Computed values

crystal & space group & system & observed & theory & remark & result \\
\hline
polydymite (Ni3S4) & - & - & - & PBEsol & - & DOS near EF (about ±0.4 eV) 0.574 states/eV per atom; GH 48.26 GPa; Young's modulus (Voigt–Reuss–Hill average) 129.5 GPa; C11 207.4 GPa; C12 100.8 GPa; C44 45.17 GPa \\
Al4HfZrC5 & R3m, no. 160 & -1.5% biaxial strain in the (0001) plane & - & r2SCAN & - & DOS near EF (about ±0.4 eV) 0.147 states/eV per atom; strain energy 8.637 meV per atom; mean biaxial stress (tension positive) -7.914 GPa \\
W2Ta2GeSi7 & Pm, no. 6 & - & - & LDA & - & DOS near EF (about ±0.4 eV) 0.248 states/eV per atom \\
Zr4Nb2C3N3 & P3m1, no. 156 & - & - & PBEsol & - & DOS near EF (about ±0.4 eV) 0.300 states/eV per atom; energy per atom referenced to the P-3m1-ordered phase with 33% unlike pairs 0.795 meV per atom \\
PdCo & R-3m, no. 166 & -2.25% biaxial strain in the (0001) plane, other dimensions held & unstrained PdCo (alloy, Fm-3m): ordered moment = 2 μB (for Co, neutron diffuse scattering) & PBEsol & not the ground state & DOS near EF (about ±0.4 eV) 1.500 states/eV per atom; largest on-site spin moment 1.773 μ_B; strain energy 21.78 meV per atom; mean biaxial stress (tension positive) -12.92 GPa \\
TaNb2Mo3Co7 & R3m, no. 160 & - & - & PBEsol & - & DOS near EF (about ±0.4 eV) 1.247 states/eV per atom; spin polarization ratio near the Fermi energy -0.50 %; largest on-site spin moment 0.127 μ_B \\
Ta2Cr3NbC6 & Pmmm, no. 47 & +1.5% uniaxial strain along [010], other dimensions held & - & LDA & - & DOS near EF (about ±0.4 eV) 0.688 states/eV per atom; spin polarization ratio near the Fermi energy 35.33 %; largest on-site spin moment 1.654 μ_B \\
bcc Sb & - & - & - & LDA & - & DOS near EF (about ±0.4 eV) 0.606 states/eV per atom \\